Q: What does vdW-DF-cx give for ZrTi2N3 (space group P-3m1) (P3m1 ordered phase, 33% dissimilar pairs)?
A: The volume is 10.3 Å³/atom.

Q: What does CHGNet 0.3.0+D3(BJ) (machine-learned potential) give for Sr2SnZrO6 (space group P4/mmm)?
A: The volume is 14.1 Å³/atom.

Task: estimate the PBE result for SnGe3Si2N8 (space group Pm).
Answer: volume 12.6 Å³/atom

Task: estimate the MACE-MPA-0 (machine-learned potential) result for Re3Co3Pt2 (space group P-6m2).
Answer: volume 13.5 Å³/atom

Q: What does PET-OMat-S (machine-learned potential) give for hcp Co (+2.4% (0001) biaxial strain)?
A: The volume is 11.2 Å³/atom.
When unstrained Co (P63/mmc) is measured, the volume is 11.07 Å³/atom (diffraction).

Task: estimate the PBEsol result for Mn2As (space group P4/nmm) (+1.2% uniaxial strain along [110]).
Answer: volume 13.2 Å³/atom
When unstrained Mn2As (P4/nmm) is measured, the volume is 14.86 Å³/atom (diffraction).

Task: estimate the PBEsol result for Ba2SrTi3O9 (space group P4mm) (+3% (100) biaxial strain).
Answer: volume 12.9 Å³/atom

Q: What does PBE give for rock-salt CsBr (space group Fm-3m) (at 3 GPa)?
A: The volume is 42.2 Å³/atom.

Task: estimate the MACE-MPA-0 (machine-learned potential) result for zinc-blende TaN (space group F-43m).
Answer: volume 12.6 Å³/atom
Measurements on TaN (P6/mmm) find a volume of 11.31 Å³/atom (diffraction).

Q: What does MACE-MPA-0 (machine-learned potential) give for Zn2Al3 (space group C2/m) (+1% biaxial strain in the (100) plane)?
A: The volume is 16.2 Å³/atom.

Q: What does PBEsol give for Ti2SiGe3 (space group Pc)?
A: The volume is 15.1 Å³/atom.

Q: What does PET-MAD-S 1.6 (machine-learned potential) give for Sc3GaN4 (space group R-3m)?
A: The volume is 10.8 Å³/atom.